DFT results

Calculations on the point defect W_Nb in NbCoPb in F-43m (1 in 8) with DFT (PBEsol) yield a unit cell dimension a of 5.970 Å, an average distance from the impurity site to the 4 nearest atoms of 2.537 Å and an atomic volume change ΔΩ/Ω0 of -0.368 %.
With DFT (PBE), we obtain for the point defect Si_Al (site 2 of 3) in Al2O3 (alumina) in R-3 (1 in 16) a unit cell dimension a of 4.864 Å, a c-axis length of 13.71 Å, an average distance from the impurity site to the 6 nearest atoms of 1.995 Å and an atomic volume change ΔΩ/Ω0 of 1.647 %.
Calculations on SnSi2 in Cm with DFT (PBE) yield a unit cell dimension a of 7.182 Å, a lattice constant b of 12.41 Å and a c-axis length of 4.136 Å.
Calculations on the point defect Sn_As (site 2 of 5) in ordered Ga0.6Al0.4As in R3m (6.67% Sn) with DFT (PBE) yield a unit cell dimension a of 4.084 Å, a c-axis length of 49.92 Å, an average distance from the impurity site to the 4 nearest atoms of 2.604 Å and an atomic volume change ΔΩ/Ω0 of 1.592 %.
With DFT (PBEsol), we obtain for Si6Sn3GeC2 in P3 a unit cell dimension a of 6.517 Å and a c-axis length of 6.242 Å.
Calculations on ordered GaP0.5Sb0.5 in P-4m2 with DFT (PBE) yield a unit cell dimension a of 4.137 Å and a c-axis length of 5.888 Å.
Calculations on CaAl2Ge2 in P-3m1 with DFT (PBE) yield a unit cell dimension a of 4.215 Å and a c-axis length of 7.165 Å. In the lab, it shows a = 4.175, c = 7.173 Å (powder, X-ray diffraction).
With r2SCAN meta-GGA, we obtain for the point defect Sb_Si in ordered Ge1.5Si1.5N4 in P-6 (1 in 6) a unit cell dimension a of 7.932 Å, a c-axis length of 3.065 Å, an average distance from the impurity site to the 4 nearest atoms of 2.034 Å and an atomic volume change ΔΩ/Ω0 of 4.249 %.